barium zirconate (BaZrO$_{3}$) [Imma]
functional: DD-RSH-CAM
calculated minimum direct band gap: 5.777 eV
experiment: BaZrO3 (cubic perovskite, Pm-3m): smallest direct gap 4.89 eV (UV-visible transmittance)

Hf2TiRh3 [P4/mmm]
functional: r2SCAN+SOC
mean density of states in a window of roughly ±0.2 eV centred on E$_{F}$: 0.913 states/eV per atom

Mg$_{2}$CdZnO$_{4}$ [R3m]
functional: MACE-MPA-0 (machine-learned potential)
formation energy from the elements: -2.0 eV/atom

TiAl$_{2}$Si [Cmcm]
functional: PET-MAD-S 1.6 (machine-learned potential)
lowest optical-branch frequency at the BZ center (negative for an imaginary mode): 100.4 cm^-1

Be$_{2}$Sn$_{2}$P$_{3}$As [C2], (001) in-plane biaxial strain of +2.4%
functional: PBEsol
E$_{strain}$: 10.32 meV atom⁻¹
mean in-plane stress (negative in compression): 3.336 GPa

Mg2ZnNi [P4/mmm]
functional: PET-OMat-S (machine-learned potential)
stiffness matrix element C44: 65.98 GPa
VRH Poisson's ratio: 0.301
polycrystalline longitudinal elastic wave velocity v$_{l}$: 4.969 km s⁻¹
transverse wave speed c$_{T}$ in a polycrystalline solid: 2.650 km s⁻¹
Debye temperature from elastic constants: 352.1 K

Zr$_{2}$Pt$_{2}$GaSb [I-42d]
functional: HSE06
calculated band gap E$_{g}$: 1.4 eV

TiIn$_{6}$ [Fm-3m]
functional: r²SCAN
crystallographic density D$_{x}$: 7.230 g/cm3
average nearest-neighbor distance: 3.104 angstrom
unit-cell parameter a: 8.780 angstrom
mean bond length between the Ti site and its 12 nearest neighbours: 3.104 angstrom

CaCu5-type SrPt$_{5}$
functional: r²SCAN
remark: doubtful
Drude plasma frequency for light polarized in the basal plane: 4.529 eV

In$_{2}$TiAlSb$_{2}$P$_{2}$ [P1]
functional: PET-OMat-S (machine-learned potential)
remark: without LO-TO splitting
highest phonon wavenumber at q = 0 (without LO–TO splitting): 389 cm^-1

Sr$_{2}$ScSbO$_{6}$ [I4/m], under biaxial strain of +1.6% in the (110) plane, other dimensions fixed
functional: HSE06
calculated minimum direct band gap: 5.369 eV

cupric oxide (CuO) [F-43m]
functional: PBEsol+DMFT
largest screened d-shell local moment in the paramagnetic phase: 0.935 Bohr magnetons
largest equal-time local magnetic moment of any d shell: 0.972 Bohr magnetons

TiNbRu4Al2 [P4/mmm]
functional: LAK
atomic volume: 15 Å³/atom

IrAlCu6 [P4/mmm]
functional: PET-MAD-S 1.6 (machine-learned potential)
G$_{VRH}$: 55.57 GPa
Young's modulus (Voigt–Reuss–Hill average): 149.0 GPa
stiffness matrix element C11: 200.2 GPa
stiffness matrix element C12: 115.9 GPa
stiffness matrix element C13: 147.8 GPa
stiffness matrix element C33: 178.3 GPa

BiSbOS$_{2}$ [P4/nmm]
functional: rVV10
harmonic mean of the directional hole effective masses: 0.077 mₑ

HgBe$_{4}$Se$_{4}$Te [Imm2]
functional: r²SCAN
formation energy from the elements: -0.7 eV/atom